Measurements on CaCO3 (R-3c) find a formation enthalpy of -1207 kJ/mol (trigonal). At the rev-vdW-DF2 level, calcite CaCO3 [R-3c] shows an E_form of -2.40 eV/atom.
At the r2SCAN0 level, triclinic Na2Be4(B2O5)(BO3)2 [P1] shows an E_form of -2.74 eV/atom.
According to HSE06+D3, monoclinic KLuW2O8 [C2/c] has an E_form of -2.57 eV/atom.
According to r2SCAN+rVV10, tetragonal RbSn2Br5 [I4/mcm] has an E_form of -1.16 eV/atom.
According to r2SCAN+D4, triclinic Ba2B10O17 [P-1] has an E_form of -2.79 eV/atom.
In experiments on LaSi (Pnma), the formation enthalpy is -130 kJ/mol (298 K). At the revPBE level, FeB-type LaSi [Pnma] shows an E_form of -0.73 eV/atom.
In experiments on BaF2 (Fm-3m), the formation enthalpy is -286 kcal/mol (298 K). According to r2SCAN meta-GGA, frankdicksonite (BaF2) has an E_form of -4.15 eV/atom.
According to revPBE+D3, orthorhombic Fe7C3 [Pnma] has an E_form of 0.01 eV/atom.
According to rVV10, monoclinic KEuPSe4 [P21/m] has an E_form of -0.96 eV/atom.
At the rVV10 level, LiSn2As2 [R-3m] shows an E_form of -0.26 eV/atom.
According to vdW-DF-cx, monoclinic Pb4(BO3)2(SO4) [P21/c] has an E_form of -1.71 eV/atom.
In experiments on RuS2 (Pa-3), the formation enthalpy is -205.9 kJ/mol, or -0.7113 eV/atom (cubic, 298 K). According to MACE-MPA-0 (a learned potential that was trained on PBE), at its own relaxed structure and not DFT's, pyrite-type RuS2 [Pa-3] has an E_form of -0.55 eV/atom.
According to r2SCAN meta-GGA, C15 LaRh2 has an E_form of -0.73 eV/atom.
In experiments on Ta2Al (P42/mnm), the formation enthalpy is -34.2 kJ/mol, or -0.118 eV/atom (298 K, Knudsen effusion mass spectrometry). At the revPBE level, σ-Ta2Al [P42/mnm] shows an E_form of -0.25 eV/atom.
Measurements on TiOCl (Pmmn) find a formation enthalpy of -184.2 kcal/mol (298 K). According to r2SCAN+D3, TiOCl [Pmmn] has an E_form of -2.64 eV/atom.
Experimentally, SrO (Fm-3m) has a formation enthalpy of -589.1 kJ/mol, or -3.053 eV/atom (298 K). At the DFT-LDA level, B1 SrO shows an E_form of -3.08 eV/atom.
According to rev-vdW-DF2, tetragonal URu2Si2 [I4/mmm] has an E_form of -0.63 eV/atom.
In experiments on Ge3N4 (phase not stated), the formation enthalpy is -63 kJ/mol. At the DFT (PBEsol) level, gamma-Ge3N4 [Fd-3m] shows an E_form of -0.12 eV/atom.
Experiment gives SbO2 (Pna21) a formation enthalpy of -907.5 kJ/mol for Sb2O4 (cervantite, 298.15 K). At the revPBE+D3 level, alpha-SbO2 shows an E_form of -1.32 eV/atom.
In experiments on TaCl4 (C2/m), the formation enthalpy is -705 kJ/mol (monoclinic, 298 K). At the optB88-vdW level, monoclinic TaCl4 [C2/m] shows an E_form of -1.57 eV/atom.
According to DFT-LDA, orthorhombic HfAu3 [Pmmn] has an E_form of -0.55 eV/atom.
In the lab, TaCl5 (C2/m) shows a formation enthalpy of -859 kJ/mol (monoclinic, 298 K). According to r2SCAN+D3, monoclinic TaCl5 [C2/m] has an E_form of -1.64 eV/atom.
At the optB86b-vdW level, hexagonal YNiAl [P-62m] shows an E_form of -0.63 eV/atom.
When TaMn2 (P63/mmc) is measured, the formation enthalpy is -43 kJ/mol (give or take 0.026, by direct synthesis calorimetry). At the revPBE level, C14 TaMn2 shows an E_form of -0.22 eV/atom.
At the r2SCANh level, HoVO4 [I41/amd] shows an E_form of -3.33 eV/atom.
According to SCAN, orthorhombic Mo2BC [Cmcm] has an E_form of -0.22 eV/atom.
According to r2SCAN+rVV10, RbPSe6 [Pca21] has an E_form of -0.42 eV/atom.
According to SCAN, tetragonal Pb2MnO4 [P-421c] has an E_form of -1.58 eV/atom.
At the BEEF-vdW level, KInS2 [C2/c] shows an E_form of -1.00 eV/atom.
At the revPBE+D3 level, monoclinic Ti3O5(OH)2 [C2/m] shows an E_form of -2.35 eV/atom.
In the lab, CoTiO3 (R-3) shows a formation enthalpy of -1208 kJ/mol (298 K, Kubaschewski's thermochemical tables). At the r2SCANh level, ilmenite-type CoTiO3 shows an E_form of -2.61 eV/atom.
According to MS2, BaAl4Se7 [Pc] has an E_form of -1.22 eV/atom.